First-principles data

At the PET-OMAD-S (machine-learned potential) level, Lu5Sb3S (space group P63/mcm) shows a bulk modulus B<sub>0</sub> of 70 GPa. According to r2SCAN, Ta<sub>3</sub>WB<sub>3</sub> (space group R3m, No. 160) (+0.75% [0001] uniaxial strain) has a ⟨ε<sub>⊥</sub>⟩ of -0.242 %. At the r2SCAN level, MnPt<sub>2</sub>Co<sub>3</sub> (space group C2/m, No. 12) (-0.75% [010] uniaxial strain) (remark: doubtful) shows a volume per atom of 13.2 Å3/atom. According to PBEsol, double perovskite LiLa<sub>2</sub>NbO<sub>6</sub> (-0.5% [001] uniaxial strain) has a strain energy E<sub>s</sub> of 0.164 meV atom⁻¹ and a longitudinal stress in uniaxial tension (+) or compression (−) of -0.722 GPa. At the HSE06+D3 level, HgB2C8N8 (space group P-3m1) (at 1 GPa) (remark: doubtful) shows a hole effective mass (harmonic mean over directions) of 3.119 m_0. At the r2SCAN level, CsO3I (space group R3m) shows a theoretical density of 4.994 g/cc, a unit-cell parameter a of 6.620 Å and a Cs-site bond length averaged over the 12 nearest neighbours of 3.341 Å. In experiments on it, a = 6.605, c = 8.087 Å (296 K, diffraction). In experiments on CsO3I (monoclinic), the density is 4.85 g/cm³. According to HSE06, Ag<sub>2</sub>HfSe<sub>3</sub> (space group C2/m, No. 12) has a calculated bandgap energy of 1.67 eV. At the HSE06 level, Sr2AlNbO6 (space group Fm-3m) shows a calculated lowest direct band-gap energy E<sub>dir</sub> of 4.610 eV. According to r2SCAN, CuInSe<sub>2</sub> (copper indium selenide) (space group C2/m, No. 12) (remark: doubtful: it includes the strain energy of another functional's geometry) has a ΔH<sub>f</sub> of -0.37 eV per atom. In the lab, CuInSe2 (I-42d) shows a formation enthalpy of -200 kJ/mol. At the SevenNet-l3i5 (machine-learned potential) level, AuBiO<sub>2</sub> (space group C2/m, No. 12) shows a G<sub>H</sub> of 14.37 GPa, a Hill Young's modulus E<sub>H</sub> of 38.64 GPa, a polycrystalline Poisson's ratio ν (Hill average) of 0.344, a longitudinal acoustic velocity (polycrystalline average) of 2.503 km s⁻¹, a polycrystalline shear wave velocity of 1.220 km s⁻¹ and an elastic Debye temperature θ<sub>D</sub> of 153.4 K. According to PET-OMAD-S (machine-learned potential), Al<sub>6</sub>MoO<sub>12</sub> (space group R-3, No. 148) (remark: without LO-TO splitting) has a highest-frequency Γ mode without LO–TO splitting of 843 cm-1. According to SCAN+rVV10, In<sub>2</sub>Al<sub>4</sub>N<sub>5</sub>Sb (space group P3m1, No. 156) has a calculated bandgap energy of 0.00 eV. At the HSE06 level, rhombohedral indium sesquioxide (under +6.75% shear between [1-100] and [11-20]) (remark: doubtful) shows a hole effective mass (harmonic mean over directions) of 1.516 m_0. At the LDA+SOC level, AlPGeS (space group P3m1, No. 156) (same cell size and shape as AlPSiS) shows a hole effective mass (harmonic mean over directions) of 0.453 m_0. At the HSE06 level, TiMoMgC (space group P6<sub>3</sub>mc, No. 186) shows a frequency of the lowest Γ-point optical mode (negative values denote imaginary frequencies) of 60.59 cm-1. At the mBJ level, Sr2SI2 (space group R-3m) shows a hole effective mass (harmonic mean over directions) of 0.965 m_0. At the r²SCAN+rVV10 level, In<sub>2</sub>Ga<sub>2</sub>P<sub>3</sub>As (space group Pm, No. 6) (biaxial ε<sub>∥</sub> = -0.75%, (001) plane) shows a calculated lowest direct band-gap energy E<sub>dir</sub> of 0.707 eV. According to CHGNet 0.3.0 (machine-learned potential), Ca<sub>6</sub>TaSO<sub>7</sub> (space group F-43m, No. 216) (remark: without LO-TO splitting) has a highest-frequency Γ mode without LO–TO splitting of 475 cm-1. According to r2SCAN, AgAl4 (space group R-3m) (-1.2% uniaxial strain along [1-100]) has a DOS within ~0.2 eV of E<sub>F</sub> of 0.290 states/eV per atom, a strain energy E<sub>s</sub> of 0.708 meV atom⁻¹ and a longitudinal stress in uniaxial tension (+) or compression (−) of -1.281 GPa. According to PBEsol, InAlNSb (space group P2<sub>1</sub>/m, No. 11) has a N-site bond length averaged over the 5 nearest neighbours of 2.080 Å. At the SevenNet-0 (machine-learned potential) level, La<sub>4</sub>SnPTe<sub>2</sub> (space group P2/m, No. 10) shows a G<sub>H</sub> of 21.84 GPa, a Hill Young's modulus E<sub>H</sub> of 57.95 GPa, a polycrystalline Poisson's ratio ν (Hill average) of 0.327, a longitudinal acoustic velocity (polycrystalline average) of 3.762 km s⁻¹, a polycrystalline shear wave velocity of 1.909 km s⁻¹ and an elastic Debye temperature θ<sub>D</sub> of 198.1 K. At the AM05 level, FeBi<sub>3</sub>O<sub>7</sub> (space group C222<sub>1</sub>, No. 20) (remark: not the ground state) shows a DOS within ~0.4 eV of E<sub>F</sub> of 0.311 states/eV per atom, a near-E<sub>F</sub> spin polarization of 15.14 % and a largest on-site spin moment of 2.209 Bohr magnetons. According to HSE06+D3(BJ), bismuthinite (Bi2S3) (space group Pnma) (-3% uniaxial strain along [001]) has a calculated lowest direct band-gap energy E<sub>dir</sub> of 1.936 eV. In experiments on Bi2S3 (Pnma), the smallest direct gap is 1.7 eV (electrodeposited film). At the PET-OMat-S (machine-learned potential) level, Au<sub>5</sub>In (space group P4/mmm, No. 123) shows a ΔH<sub>f</sub> of -0.08 eV per atom.